Simulation summary

At the MACE-MPA-0 (machine-learned potential) level, La<sub>2</sub>NiMnS<sub>6</sub> (space group Fm-3m, cubic) shows a mean atomic volume of 19.9 Å^3/atom.
As measured, unstrained LiZnPS4 (I-4) has a volume of 20.96 Å³/atom (diffraction). According to DFT-PBEsol, LiZnPS<sub>4</sub> (space group I-4, tetragonal) (-3% equibiaxial strain in (001)) has a mean atomic volume of 20.3 Å^3/atom.
At the MACE-MPA-0 (machine-learned potential) level, MnFe3Ni4 (space group I4/mmm) (+1.5% uniaxial strain along [001]) shows a mean atomic volume of 11.5 Å^3/atom.
At the PBE+D3(BJ) level, ZrS<sub>2</sub> (space group P6<sub>3</sub>mc, hexagonal) shows a mean atomic volume of 22.0 Å^3/atom.
According to DFT-PBEsol, Ga<sub>3</sub>N<sub>2</sub>As (space group P3m1, trigonal) has a mean atomic volume of 14.7 Å^3/atom.
At the rigid-ion Morse (force field) level, Ba<sub>2</sub>ZrSnO<sub>6</sub> (space group P4/mmm, tetragonal) (at p = 4 GPa) shows a mean atomic volume of 14.1 Å^3/atom.
According to DFT-r2SCAN, TiMoN (space group C2, monoclinic) has a mean atomic volume of 12.0 Å^3/atom.
According to PET-MAD-S 1.6 (machine-learned potential), Hg<sub>5</sub>Zn<sub>3</sub>S<sub>7</sub>Se (space group P3m1, trigonal) (-0.5% equibiaxial strain in (11-20)) has a mean atomic volume of 23.8 Å^3/atom.
In the lab, NaO4I (I41/a) shows a volume of 14.18 Å³/atom (diffraction). According to DFT-PBE, tetragonal scheelite NaO<sub>4</sub>I has a mean atomic volume of 15.0 Å^3/atom.
As measured, ZrO2 (P21/c) has a volume of 11.74 Å³/atom (diffraction). At the WC level, anatase-type ZrO<sub>2</sub> shows a mean atomic volume of 14.3 Å^3/atom.
At the DFT-PBEsol level, NbGeO4 (space group P2/c) shows a mean atomic volume of 10.4 Å^3/atom.
According to PBE+D3(BJ), In2Ga2Se3Te (space group P3m1) has a mean atomic volume of 28.3 Å^3/atom.